| Formula | Space group | Case | Functional | Result | experiment |
|---|---|---|---|---|---|
| rock-salt AgCl | Fm-3m | - | GW (G0W0 from PBE) | computed E_gap 2.3 eV | band gap 3.3 eV (approximate) |
| Ge2ZrHfO6 | Amm2 | on the lattice of Ge2ZrTiO6 | DFT (r2SCAN) | average distance from each atom to its closest neighbor 1.929 Å; mean Hf-site bond distance (CN = 4) 1.980 Å | - |
| ZrTiS4 | I-4m2 | +2% biaxial strain in the (110) plane, other dimensions held | PET-OMat-S (machine-learned potential) | strain-induced change in total energy 6.109 meV per atom; average in-plane normal stress (+ tensile, − compressive) 2.101 GPa | - |
| nitratine (sodium nitrate) | - | external pressure of 4 GPa | DFT-PBEsol | volume 11 Å³/atom | NaNO3 (R-3c) at ambient pressure: volume 12.48 Å³/atom (293 K, diffraction) |